C7H5NdO7S (P-1): theory against experiment

### Volume
| source | value | notes |
|---|---|---|
| r2SCAN+rVV10 | 10.66 Å³/atom | calculated |
| lab | 10.90 Å³/atom | 293 K, diffraction |